C12H12F6N4Si (P-1): theory against experiment

Volume. Calculations give 8.9 Å³/atom with r2SCAN+rVV10. Experiment gives 9.23 Å³/atom (293 K, diffraction).